Pd6CoMn [P4/mmm, tetragonal] / WC / calculated band gap: 0.0 eV
GaIn5Se6 [Cm, monoclinic], atomically thin sheet, 2 ML / HSE06@PBE / calculated band gap: 1.7 eV
PbSbO2Br [I4mm, tetragonal], (100) face, 5.9 Å thick film / HSE06@PBE / calculated band gap: 2.0 eV; vs measured: bulk PbSbO2Br (alloy, I4/mmm): band gap = 2.67 eV (UV/Vis diffuse reflectance)
ordered InP0.5Sb0.5 [R3m, rhombohedral], (11-20) face, 4.4 Å thick film / DFT (PBE) / calculated band gap: 1.5 eV
ordered Hf0.5Zr0.5O2 [Pmmn, orthorhombic], (100) face, 7.2 Å thick film / DFT (PBE) / calculated band gap: 3.6 eV
Ga2AlInS6 [Cm, monoclinic], (010) face, 7.4 Å thick film / PW91 / calculated band gap: 0.7 eV
Al2LiNaSe4 [C2221, orthorhombic], (100) face, 9.1 Å thick film / PBEsol+D3 / calculated band gap: 1.2 eV
ordered Sn0.5Si0.5O2 [C2221, orthorhombic] / HSE06 hybrid DFT / calculated band gap: 4.7 eV
ordered Sn0.5Ge0.5 [R-3m, rhombohedral], (11-20) face, hydrogen-terminated film, 4.4 Å thick / DFT (PBE) / calculated band gap: 1.4 eV
Ga3In3AsSb5 [Cm, monoclinic] / DFT (PBEsol) / calculated band gap: 0.0 eV
rhombohedral GeSe / DFT (PBEsol) / calculated band gap: 0.3 eV; vs measured: GeSe (orthorhombic, Pnma): band gap = 1.1 eV (indirect)
Al5PAs3Sb [Cm, monoclinic], (010) face, 6.1 Å thick film / HSE06@PBE / calculated band gap: 0.9 eV
Bi2Te2S [R-3m] / r2SCAN meta-GGA / calculated band gap: 0.3 eV; vs measured: band gap = 0.22 eV (polycrystal, from the Seebeck coefficient against temperature)
InSe [Pnnm], (010) surface, 5.5 Å film / DFT (PBEsol) / calculated band gap: 0.0 eV; vs measured: bulk InSe (hexagonal): band gap = 1.32 eV (30 K)
InAlNSb [R3m], (11-20) surface, 5.9 Å film / PBE+D3(BJ) / calculated band gap: 0.0 eV
ceria (CeO2) [Fm-3m, cubic], (111) face, 6.3 Å thick film / HSEsol / calculated band gap: 3.4 eV; vs measured: bulk CeO2 (fluorite, Fm-3m): band gap = 3.23 eV (diffuse reflectance)
ZrHgS3 [R-3c, rhombohedral], (11-20) face, 13.2 Å thick film / WC / calculated band gap: 0.9 eV
ReCrCaSrO6 [F-43m, cubic] / PW91 (remark: doubtful) / calculated band gap: 0.0 eV
beta-GaS, atomically thin sheet, 4 ML / HSE06 hybrid DFT / calculated band gap: 2.5 eV; vs measured: GaS (hexagonal layered, P63/mmc): optical gap = 3.02 eV (few layers, film, 2 layers, UV-visible absorption spectroscopy)
AlB5N6 [P-62m, hexagonal] / HSE06@PBE / calculated band gap: 5.2 eV
ordered Sn0.25Si0.75 [R3m, rhombohedral], (11-20) face, hydrogen-terminated film, 8.1 Å thick / rVV10 / calculated band gap: 1.2 eV
MgS [P63mc, hexagonal], (10-10) face, 3.5 Å thick film / HSE06@PBE / calculated band gap: 2.1 eV
SnPb2Se3 [Immm, orthorhombic], (100) face, 8.5 Å thick film / RPBE / calculated band gap: 1.0 eV; vs measured: SnPb2Se3 (alloy, Fm-3m): band gap = 0.1 eV (film, doped, 2 K, infrared Landau-level magneto-spectroscopy)
LiBSe2 [P3m1, trigonal], (11-20) face, 3.5 Å thick film / HSE06@PBE / calculated band gap: 3.3 eV